Formula  Symmetry  System  Method  Result  measured
tetragonal CoPtRuSi6  I4mm, no. 107  -  PET-OMat-S (machine-learned potential)  lowest optical phonon at the zone centre (negative if imaginary) 86.98 cm⁻¹  -
rhombohedral Mn2O6TiZr  R3, no. 146  -  GGA-PBEsol  lowest optical phonon at the zone centre (negative if imaginary) 149.7 cm⁻¹  -
orthorhombic Cd2MgO4Zn  Pmmm, no. 47  -  MACE-MPA-0 (machine-learned potential)  lowest optical phonon at the zone centre (negative if imaginary) -95.15 cm⁻¹  -
trigonal CdHg2SeTe2  P3m1, no. 156  +1.8% shear strain between [1-100] and [11-20]  GGA-PBE  lowest optical phonon at the zone centre (negative if imaginary) 19.89 cm⁻¹  -
tungsten disulphide  -  free-standing 2D crystal  WC  lowest optical phonon at the zone centre (negative if imaginary) 293.4 cm⁻¹  -
trigonal Hg2STe  P3m1, no. 156  -  PET-OMat-S (machine-learned potential)  lowest optical phonon at the zone centre (negative if imaginary) 18.47 cm⁻¹  -
tetragonal AlAsGa2N4  P-4m2, no. 115  -  DFT-LDA  lowest optical phonon at the zone centre (negative if imaginary) -171.8 cm⁻¹  -
trigonal S2Se2SnW  P3m1, no. 156  -  rVV10  lowest optical phonon at the zone centre (negative if imaginary) 24.91 cm⁻¹  -
cadmium(II) iodide  -  free-standing 2D crystal  PET-OMat-S (machine-learned potential)  lowest optical phonon at the zone centre (negative if imaginary) 45.61 cm⁻¹  -
monoclinic MgO5Zn4  Cm, no. 8  -  rigid-ion Morse (force field)  lowest optical phonon at the zone centre (negative if imaginary) 115.1 cm⁻¹  -
Zr2InSi  P63/mmc  -  MACE-MPA-0 (machine-learned potential)  lowest optical phonon at the zone centre (negative if imaginary) 61.73 cm⁻¹  -
zirconium diselenide  -  free-standing 2D crystal  DFT-LDA  lowest optical phonon at the zone centre (negative if imaginary) 111.9 cm⁻¹  -
cubic B3InP4  P-43m, no. 215  -  GFN1-xTB (tight binding)  lowest optical phonon at the zone centre (negative if imaginary) 14.85 cm⁻¹  -
lonsdaleite silicon  -  +1.6% uniaxial strain along [0001]  modified Tersoff (force field)  lowest optical phonon at the zone centre (negative if imaginary) 203.1 cm⁻¹  -
Ba2PCl  R-3m  +4.5% uniaxial strain along [1-100], other dimensions held  DFT-LDA  lowest optical phonon at the zone centre (negative if imaginary) 69.63 cm⁻¹  -
hexagonal Al2Ni7Si2  P-6m2, no. 187  -  MACE-MPA-0 (machine-learned potential)  lowest optical phonon at the zone centre (negative if imaginary) 55.94 cm⁻¹  -
Ti4Ir5Ni  P4/mmm  -  MACE-MPA-0 (machine-learned potential)  lowest optical phonon at the zone centre (negative if imaginary) 45.02 cm⁻¹  -
rhombohedral C3Hf2PZr2  R-3m, no. 166  -  PET-MAD-S 1.6 (machine-learned potential)  lowest optical phonon at the zone centre (negative if imaginary) 83.39 cm⁻¹  -
rhombohedral ClInLiP  R3m, no. 160  at 4 GPa  CHGNet 0.3.0+D3(BJ) (machine-learned potential)  lowest optical phonon at the zone centre (negative if imaginary) 63.91 cm⁻¹  -
MoPt  P4/mmm  -  r2SCAN meta-GGA  lowest optical phonon at the zone centre (negative if imaginary) 129.9 cm⁻¹  -
orthorhombic AlGaN2  Pmn21, no. 31  at 2 GPa  GGA-PBEsol  lowest optical phonon at the zone centre (negative if imaginary) 156.1 cm⁻¹; mean electronic relative permittivity 5.097; long-wavelength refractive index (mean over directions) 2.258  Al0.5Ga0.5N (alloy, P63mc): electronic permittivity 4.4 (film, in the basal plane, infrared ellipsometry)
rhombohedral AgAl2Cu  R3m, no. 160  -  EAM (force field)  lowest optical phonon at the zone centre (negative if imaginary) 71.30 cm⁻¹  -
wurtzite lithium bromide  -  -  PET-OMat-S (machine-learned potential)  lowest optical phonon at the zone centre (negative if imaginary) 46.66 cm⁻¹  -
monoclinic Ge4PtSe2Te3  Cm, no. 8  -  PET-MAD-S 1.6 (machine-learned potential)  lowest optical phonon at the zone centre (negative if imaginary) 37.62 cm⁻¹  -
trigonal Pb2Si2Sr  P-3m1, no. 164  -  MACE-MPA-0 (machine-learned potential)  lowest optical phonon at the zone centre (negative if imaginary) 57.33 cm⁻¹  -
Ga2PAs  P-4m2  on the lattice of In2PAs  GGA-PBEsol  lowest optical phonon at the zone centre (negative if imaginary) 88.67 cm⁻¹  -
tetragonal HZO  P-4m2, no. 115  +4.5% biaxial strain in the (001) plane, other dimensions held  GGA-PBEsol  lowest optical phonon at the zone centre (negative if imaginary) -93.74 cm⁻¹; mean electronic relative permittivity 5.422  -
cubic argentous oxide  Pn-3m, no. 224  -0.5% biaxial strain in the (001) plane  GGA-PBEsol  lowest optical phonon at the zone centre (negative if imaginary) 43.26 cm⁻¹  -
cubic perovskite strontium stannate  -  -  GGA-PBE  lowest optical phonon at the zone centre (negative if imaginary) 54.71 cm⁻¹  -
monoclinic GeRu2Si  P21, no. 4  +1.5% uniaxial strain along [010], other dimensions held  PET-OMat-S (machine-learned potential)  lowest optical phonon at the zone centre (negative if imaginary) 117.3 cm⁻¹  -
Au3PS3  R3c  -  PET-OMat-S (machine-learned potential)  lowest optical phonon at the zone centre (negative if imaginary) 25.72 cm⁻¹  -
trigonal GaIn2P2Sb  P3m1, no. 156  -  PET-MAD-S 1.6 (machine-learned potential)  lowest optical phonon at the zone centre (negative if imaginary) 37.46 cm⁻¹  -